First-principles data

| compound | symmetry | case | lab value | theory | volume [Å³ per atom] |
|---|---|---|---|---|---|
| Cs2LiScF6 | Fm-3m | - | - | r²SCAN | 16 |
| Ta4CrC4 | I4/m | - | - | r²SCAN | 12 |
| CaZnSiH | P4/nmm | - | - | r²SCAN | 16 |
| Cu5Pt4O9 | I-42m | - | - | r2SCAN+U | 12 |
| Mg2HfB6 | P6/mmm | - | - | r²SCAN | 10 |
| Co9S8 | Fm-3m | - | volume 14.39 Å³/atom (diffraction) | r²SCAN | 14 |
| La2BeSiO6 | C2 | - | - | r²SCAN | 13 |
| Sr3BP3 | P63/m | - | - | HSE06 | 27 |
| YNi2ScO7 | Imma | - | - | r2SCAN+U | 10 |
| CaCu2SnGeTe4 | P1 | - | - | r2SCAN+rVV10 | 28 |
| Cs5NiO4 | Pbca | - | - | r2SCAN+U | 27 |
| Ba2SrMgTe2S3 | P21/m | - | - | r2SCAN+rVV10 | 29 |
| Cs2Cd7SnSe10 | C2/c | - | - | r2SCAN+rVV10 | 31 |
| SnBiPSe | R3m | - | - | r²SCAN | 27 |
| BaGeAs8O12F6 | P2/m | - | - | HSE06 | 18 |
| VReN4H4 | Pmma | - | - | r2SCAN+rVV10 | 8 |
| Sr3NbO5 | P4/mmm | - | - | r2SCAN+rVV10 | 15 |
| K2ThCl6 | P-62m | - | - | GGA-PBEsol | 26 |
| TbNi2Si2 | I4/mmm | - | volume 14.90 Å³/atom (diffraction) | r²SCAN | 15 |
| MoMn3B4 | Cmc21 | - | - | r²SCAN | 9 |
| BaSbF5 | Pbcm | - | volume 17.44 Å³/atom (diffraction) | r2SCAN+rVV10 | 17 |
| KCaAu10 | Pmmm | - | - | r²SCAN | 21 |
| TlInGaI3 | P21/m | - | - | r2SCAN+rVV10 | 36 |
| Si8Sb6As8Te9 | P312 | - | - | rev-vdW-DF2 | 29 |
| CuAu-ordered GaAlAs2 | P-4m2 | - | - | r²SCAN | 23 |
| Hf6Os5Hg | P4/mmm | - | - | GGA-PBEsol | 17 |
| V2WO8 | P21/c | - | - | r2SCAN+U | 14 |
| ZrTi3O8 | P2 | - | - | HSE06 | 11 |
| HoYO2(O2) | Cm | - | - | r²SCAN | 13 |
| NbSe5 | Cmcm | - | - | vdW-DF3-opt2 | 25 |
| WAl2C2 | P63/mmc | non-spin-polarized | - | HSE06 | 11 |
| Mn5Ge3O12 | I41/a | - | - | r2SCAN+U | 11 |